Calculated properties

Mg3HgZn2O6 (P3m1) was studied in MACE-MPA-0 (machine-learned potential), where its bulk modulus B_0 equals 109 GPa. ZrHf7Si8 (Pmmm) was studied in WC (remark: doubtful: it includes the strain energy of another functional's geometry), where its formation energy equals -0.52 eV/atom. ZrWO2 (No. 174) was studied in DFT (PBEsol), where its density of states within about 0.4 eV of the Fermi energy equals 0.585 states/eV per atom. Within r2SCAN+rVV10, ordered Zr0.2Ti0.8N (No. 87) is found to have a density of states within about 0.2 eV of the Fermi energy of 0.422 states/eV per atom. SnSi11 (C222) (-1.5% biaxial strain in the (001) plane) was studied in r2SCAN meta-GGA, where its V/N equals 15.9 A^3/atom. Within PET-MAD-S 1.6 (machine-learned potential), Ga3PAs2 (P3m1) is found to have a formation energy of -0.46 eV/atom. Within DFT-LDA, LaTiO2Te (No. 123) is found to have a density of states within about 0.2 eV of the Fermi energy of 0.445 states/eV per atom. CoRu (No. 221) (on the lattice of CoFe) was studied in DFT (PBEsol), where its net magnetic moment μ equals 0.67 μ_B/atom. Within SevenNet-0 (machine-learned potential), farringtonite (Mg3P2O8) is found to have a formation energy of -2.67 eV/atom. In the lab, it shows a formation enthalpy of -3780.7 kJ/mol (298 K). WTaNbC3 (No. 156) was studied in DFT (PBE) (remark: doubtful: it includes the strain energy of another functional's geometry), where its formation energy equals -0.36 eV/atom. Within r2SCAN meta-GGA, wurtzite BeSe (No. 186) is found to have a theoretical band gap of 3.71 eV. Experiment gives BeSe (F-43m) a band gap of 4.2 eV. TaTiN2 (Imm2) was studied in DFT (PBE), where its volumetric mass density equals 10.28 g/cm^3, its mean nearest-neighbour distance equals 2.190 Å, its a equals 2.929 Å, its b equals 5.594 Å, its lattice constant c equals 5.065 Å and its average distance from the Ti site to its 6 nearest neighbors equals 2.195 Å. HgGeAsBi (No. 160) was studied in DFT (PBE), where its formation energy equals 0.22 eV/atom. Within SevenNet-l3i5 (machine-learned potential), ordered Mg0.2Zn0.8O (No. 166) (+2.25% shear strain between [0001] and [11-20]) is found to have a strain energy per atom of 0.860 meV/atom and a shear stress component of 1.216 GPa. Within DFT (PBE), ordered Sn0.75Ge0.25O2 (No. 3) (+1% uniaxial strain along [010]) is found to have a conduction-band effective mass of 0.13 m_0. Within PET-OMAD-S (machine-learned potential), TiNb2N3 (No. 164) is found to have a bulk modulus B_0 of 288 GPa. Ti2CN (No. 166) (+2% biaxial strain in the (0001) plane) was studied in DFT (PBE), where its density of states within about 0.2 eV of the Fermi energy equals 0.341 states/eV per atom, its Fermi-surface average of v_F equals 5.727 10⁵ m/s, its strain energy per atom equals 13.12 meV/atom and its mean in-plane stress σ_∥ (positive = tensile) equals 10.88 GPa. In4PAsSb2 (No. 160) was studied in DFT (PBEsol), where its formation energy equals -0.09 eV/atom. Mn2Pd3Ni3 (No. 99) was studied in PET-OMat-S (machine-learned potential), where its formation energy equals -0.16 eV/atom. Ni3Pd (P-3m1) was studied in DFT (PBEsol), where its net magnetic moment μ equals 0.55 μ_B/atom. Experiment gives Ni0.75Pd0.25 (alloy, Fm-3m) a saturation moment per atom of 0.59 μB. NiO (No. 166) (+3% biaxial strain in the (0001) plane) was studied in DFT (PBEsol), where its out-of-plane strain normal to (0001) equals -3.803 %. Within LDA+U, V2AsPO8 (No. 82) is found to have a net magnetic moment μ of 0.33 μ_B/atom. Within PBE+D3(BJ), TaNbW2Se8 (No. 25) (-1.2% biaxial strain in the (010) plane) is found to have a density of states within about 0.4 eV of the Fermi energy of 0.386 states/eV per atom, a strain energy per atom of 4.369 meV/atom and a mean in-plane stress σ_∥ (positive = tensile) of -2.694 GPa. Within DFT (PBEsol), CsKHCl (No. 99) (-1.2% uniaxial strain along [001]) is found to have a V/N of 32.6 A^3/atom.